Calculations on titanium disilicide (TiSi2) (P6_422) with HSE12s yield a density of states within about 0.2 eV of the Fermi level of 0.307 states/eV per atom. With DFT (PBEsol), we obtain for BaK2O7Ta2 (I4/mmm) an elastic constant C13 of 46.72 GPa, an elastic constant C33 of 136.9 GPa, an elastic constant C44 of 33.44 GPa, a Poisson's ratio (Hill average) of 0.264, a longitudinal speed of sound in a polycrystal of 5.348 km/s and a transverse speed of sound in a polycrystal of 3.028 km/s. Calculations on MnSrZn3 (Pm-3m) with DFT (PBEsol) (remark: not the ground state) yield a density of states within about 0.4 eV of the Fermi level of 0.916 states/eV per atom, a shear modulus (Hill average) of 18.23 GPa, a Young's modulus (Hill average) of 48.16 GPa, a highest zone-centre vibration of the computed cell of 320.9 cm⁻¹, a largest spin moment on one atom of 2.512 μB and a Poisson's ratio (Hill average) of 0.321. Calculations on AlMoO2 (R-3m) (at 12 GPa) with r2SCAN meta-GGA yield a density of states within about 0.2 eV of the Fermi level of 0.236 states/eV per atom and a mean Fermi velocity of 6.991 10⁵ m/s. Calculations on Ta8V (I4/mmm) with DFT (PBEsol) yield a density of states within about 0.2 eV of the Fermi level of 1.368 states/eV per atom. With DFT (PBEsol), we obtain for O2Y (I4_1/amd) a volume of 17.1 Å³ per atom. Experiment gives O2Y (P21/c) a volume of 17.16 Å³/atom (diffraction). Calculations on Bi2Sb4Se9 (P-1) with r2SCAN+D3(BJ) yield a mean electron effective mass of 0.14 electron masses. With r2SCAN+rVV10, we obtain for VPt2SSe5 (P3m1) a lowest optical phonon at the zone centre (negative if imaginary) of 18.05 cm⁻¹. With AM05, we obtain for Ag2MgSiTe4 (I-42m) (-1.5% uniaxial strain along [110]) a calculated band gap of 0.58 eV. With DFT (PBEsol), we obtain for orthorhombic palladium monogermanide (at 2.5 GPa) a volume of 15.6 Å³ per atom. As measured, PdGe (Pnma) at ambient pressure has a volume of 15.75 Å³/atom (diffraction). Calculations on Al3In4P6Sb (R3m) with r2SCAN meta-GGA yield a calculated band gap of 0.84 eV. Calculations on BNTi2 (Cmcm) (+3% uniaxial strain along [010]) with DFT (PBEsol) yield a calculated band gap of 0.00 eV. With vdW-DF-C09, we obtain for Al6Rh5Ru (Cmmm) a volume of 13.3 Å³ per atom. With r2SCAN meta-GGA, we obtain for Hf3CdC2 (P63/mmc) (+0.8% biaxial strain in the (11-20) plane) a strain normal to the (11-20) plane of -0.371 %. Calculations on AgHf (P4/nmm) with DFT (PBEsol) yield a reflectance at 589 nm of 56.35 %, a refractive index at 589 nm of 3.826, an extinction coefficient at 589 nm of 3.431, a refractive index at 193 nm of 1.799 and an extinction coefficient at 193 nm of 1.939. Calculations on ordered Hf0.5Zr0.5Mo2O8 (C2) (+1% biaxial strain in the (001) plane, other dimensions held) with PET-OMAD-S (machine-learned potential) yield an energy relative to the unstrained cell of 1.972 meV/atom and a mean in-plane stress, positive in tension of 2.376 GPa. Calculations on Co4Mn3Ni5 (Pmm2) with PET-OMat-S (machine-learned potential) yield a shear modulus (Hill average) of 79.05 GPa, a Young's modulus (Hill average) of 200.2 GPa, a Poisson's ratio (Hill average) of 0.267, a longitudinal speed of sound in a polycrystal of 5.377 km/s, a transverse speed of sound in a polycrystal of 3.034 km/s and an elastic Debye temperature of 449.3 K. Calculations on C20H16Cl4Cu4As4 (P-1) with HSE06+D3(BJ) yield a calculated band gap of 2.26 eV. With EAM (force field), we obtain for Al2Co3Cu3 (Amm2) a volume of 12.7 Å³ per atom. Calculations on Hf5Mn4Ru (P4/mmm) with HISS (remark: doubtful: it relaxed to a cell whose proportions differ from the given one's by over 8%) yield a density of states within about 0.2 eV of the Fermi level of 0.281 states/eV per atom, a spin polarisation near the Fermi level of 7.64 % and a largest spin moment on one atom of 4.541 μB. Calculations on CoGe2Ni7Si2 (Pm) (at 10 GPa) with r2SCAN meta-GGA yield a lattice constant a of 4.929 Å, a lattice constant b of 3.670 Å, a lattice constant c of 7.024 Å, a density of 8.772 g/cm³, a mean distance to the nearest neighbour of 2.294 Å and a shortest distance from Ge to its first shell of neighbours of 2.307 Å. Calculations on BFeNi2 (Pnma) (+1.5% biaxial strain in the (001) plane) with DFT (PBEsol) yield a longest distance from Ni to its first shell of neighbours of 2.021 Å and a strain normal to the (001) plane of -1.363 %. Calculations on Au2HgSSe3Sn (Cm) with PET-OMAD-S (machine-learned potential) (remark: without LO-TO splitting) yield a highest zone-center phonon frequency of 305 cm⁻¹. Calculations on HfRh3Zr2 (Immm) (-1.5% biaxial strain in the (001) plane) with SevenNet-0 (machine-learned potential) yield a volume of 18.3 Å³ per atom.